When Zn2CdHgS3Se (Pm, monoclinic) (-1.2% (001) biaxial strain) is calculated with HSE06 hybrid DFT, the theoretical band gap is 1.53 eV.
We ran MACE-MPA-0 (machine-learned potential) on CuSn (P6/mmm, hexagonal) and found that its wavenumber of the lowest-lying optical phonon at the Brillouin zone centre (negative if imaginary) is 32.27 cm-1.
When IrSi2 (Pnnm, orthorhombic) is calculated with MACE-MPA-0 (machine-learned potential), the volume per atom is 16.0 Å^3/atom.
When WNi4 (I4/mmm) is calculated with MACE-MPA-0 (machine-learned potential), the arithmetic mean of the Voigt and Reuss shear moduli is 67.41 GPa, the Young's modulus (Voigt–Reuss–Hill average) is 182.7 GPa, the elastic tensor component C11 is 330.7 GPa, the elastic tensor component C12 is 161.7 GPa, the elastic tensor component C13 is 198.3 GPa and the elastic tensor component C33 is 200.6 GPa. Experimentally, WNi4 (alloy, Fm-3m) has a Young's modulus of 253 GPa (film, nanoindentation).
We ran HSE06 hybrid DFT on K4SeSO6 (P3m1, trigonal) and found that its theoretical band gap is 5.81 eV.
When CaIrP (P-6m2, hexagonal) is calculated with GGA-PBEsol, the compression modulus is 109 GPa.
When Sr2Au3Sn (R-3m, rhombohedral) is calculated with GGA-PBEsol (remark: without LO-TO splitting), the highest Γ-point phonon frequency is 166 cm-1.
We ran RPA@r2SCAN on TiCuZnGe (Pmmm, orthorhombic) and found that its formation energy is -0.31 eV atom⁻¹.
When YMgRh2Ge2 (P-3m1, trigonal) is calculated with GGA-PBEsol, the electron-phonon resistivity at 300 K is 19.3 micro-ohm cm.
When WMo2S2Se4 (Cm, monoclinic) (uniaxial strain ∥ [010]: +2.4%) is calculated with r2SCAN+D3(BJ), the volume per atom is 19.9 Å^3/atom.
We ran GGA-PBEsol on Pt2CuZn (Fm-3m, cubic) and found that its volume per atom is 13.5 Å^3/atom.
We ran MVS on CoCu2In2 (P3m1, trigonal) (at 16 gigapascals) (remark: doubtful) and found that its spin polarisation in the vicinity of the Fermi level is -49.90 %.
When Ga3AlAsSb3 (Cm) (on the lattice of Ga3AlPSb3) is calculated with HSE06 hybrid DFT, the theoretical band gap is 0.80 eV.
When RbK2Cu3AsP (R3m, rhombohedral) is calculated with DFT-LDA (remark: doubtful), the ⟨ε_∞⟩ is 8.437 and the directionally averaged long-wavelength refractive index is 2.905.
When NbW3Mo2C3 (P3m1, trigonal) is calculated with PET-MAD-S 1.6 (machine-learned potential), the compression modulus is 276 GPa.
When GaB2 (P6/mmm, hexagonal) is calculated with PBEsol+SOC, the electronic DOS in a window of about ±0.2 eV centered on the Fermi energy is 0.156 states/eV per atom.
When MgLa2 (Cmcm, orthorhombic) (-0.5% (001) biaxial strain) is calculated with r2SCAN+D3(BJ), the electronic DOS in a window of about ±0.2 eV centered on the Fermi energy is 1.103 states/eV per atom.
We ran HISS on SrZn2Ga (R-3m) (remark: without LO-TO splitting) and found that its highest Γ-point phonon frequency is 200 cm-1.
We ran AM05 on gallium niobate (P2/c, monoclinic) (remark: doubtful) and found that its hole eff. mass (directional harmonic avg.) is 2.068 m0.
We ran HSE06 hybrid DFT on HfZn3 (P4/mmm, tetragonal) and found that its compression modulus is 91 GPa.
When Ti3W2Al (P4/mmm) is calculated with EAM (force field) (remark: doubtful: it relaxed to a cell whose proportions differ from the given one's by over 8%), the volume per atom is 17.0 Å^3/atom.
We ran PET-OMAD-S (machine-learned potential) on vanadium disilicide (Cmcm, orthorhombic) (remark: doubtful: it relaxed to a cell whose proportions differ from the given one's by over 8%) and found that its volume per atom is 12.7 Å^3/atom. Measurements on VSi2 (P6422) find a volume of 12.82 Å³/atom (diffraction).
We ran GGA-PBEsol on zinc blende ZnSe (F-43m, cubic) (uniaxial strain ∥ [001]: +1.5%) (remark: doubtful) and found that its ⟨ε_∞⟩ is 7.454 and its directionally averaged long-wavelength refractive index is 2.730. As measured, unstrained ZnSe (F-43m) has a refractive index of 2.61 (at 600 nm). As measured, unstrained ZnSe (zincblende, F-43m) has an electronic permittivity of 6.1.
We ran PET-MAD-S 1.6 (machine-learned potential) on LaTaO4 (Cmc21) (-3% biaxial strain in the (100) plane) and found that its strain energy per atom is 16.91 meV/atom and its direction-averaged in-plane stress σ_ip (positive for tension) is -7.059 GPa.
When Cs2LiAg3Cl4I2 (P1, triclinic) is calculated with r2SCAN+D3(BJ)-ATM+SOC (remark: doubtful: it includes the strain energy of another functional's geometry), the formation energy is -1.36 eV atom⁻¹.
We ran DFT-LDA on K2C4N4IBr (C2/m, monoclinic) (remark: doubtful: it includes the strain energy of another functional's geometry) and found that its formation energy is 0.06 eV atom⁻¹.
When L12 Pt3Ag (Pm-3m, cubic) (uniaxial strain ∥ [001]: +1.6%) is calculated with HSEsol, the electronic DOS in a window of about ±0.2 eV centered on the Fermi energy is 0.626 states/eV per atom, the avg. Fermi velocity v_F is 5.642 10⁵ m/s, the strain energy per atom is 1.931 meV/atom and the uniaxial stress σ (positive in tension) is 2.353 GPa.
When CsRb3Te2 (P-4m2) is calculated with WC, the wavenumber of the lowest-lying optical phonon at the Brillouin zone centre (negative if imaginary) is 43.01 cm-1.
When Ti2N (P-3m1) is calculated with RPA@r2SCAN, the formation energy is -1.29 eV atom⁻¹. In the lab, Ti2N (P42/mnm) shows a formation enthalpy of -397.4 kJ/mol, or -1.373 eV/atom (handbook value quoted as experimental).
When TiVGe (Ima2, orthorhombic) is calculated with GGA-PBEsol, the electron-phonon resistivity at 300 K is 42.7 micro-ohm cm.
We ran GGA-PBEsol on NaBeP (P4/nmm) and found that its volume per atom is 15.6 Å^3/atom.
When La4Pd3PtBi4 (P-43m, cubic) is calculated with r2SCAN meta-GGA, the longitudinal sound velocity v_l (polycrystalline) is 3.606 km s⁻¹, the v_t (polycrystal) is 1.910 km s⁻¹ and the Debye temperature from elastic constants is 210.1 K.